Simulation summary

compound  space group  system  expt.  functional  remark  calculated bandgap [eV]
ordered Cs1.5Li1.5As  R-3m  -  -  GW (G0W0 from PBEsol)  -  1.88
NbRuNiAl  F-43m  -  -  DFT-HSE06  -  0.00
PtAg3  Pm-3m  uniaxial [111] strain of +3%, laterally clamped  -  DFT-PBEsol  -  0.00
Ta4C  I41/amd  on the lattice of V4C  -  HSE03+SOC  -  0.00
Cd2MnS3  P63mc  +2% equibiaxial strain in (11-20)  -  DFT-PBEsol  not the ground state  0.20
Ag2In2SeS3  C2  +1.5% equibiaxial strain in (001)  -  DFT-HSE06  -  1.36
ordered Zr0.5Ti0.5O2  C2  under biaxial strain of +3% in the (001) plane, other dimensions fixed  unstrained Zr0.5Ti0.5O2 (alloy, Pbcn): band gap 3.65 eV (diffuse reflectance at room temperature)  DFT-r2SCAN  -  3.29
AuCd  Pnma  on the lattice of AuGa  -  DFT-r2SCAN  -  0.00
Sc2HfInC  P4/mmm  [110] axis strained uniaxially by +1%  -  HISS+SOC  -  0.00
scheelite-type YVO4  I41/a  -  YVO4 (I41/amd): band gap 3.78 eV (optical absorption)  rev-vdW-DF2  -  2.69
SOCl2  P21/m  at 4 gigapascals  -  HSE06+D3(BJ)  -  4.14
ordered Cs0.75Rb0.25Cl  Cmmm  -  -  SCAN  -  5.35
GeSH2  Cm  -  -  DFT-HSE06  -  2.89
Fr4ZnAs2  R-3m  in the Fr4ZnP2 lattice  -  HISS+SOC  -  1.05
Cd2La3In  P4/mmm  -  -  BEEF-vdW  -  0.00
Mo2WSe6  Cm  -  -  HSE06+D3  -  1.54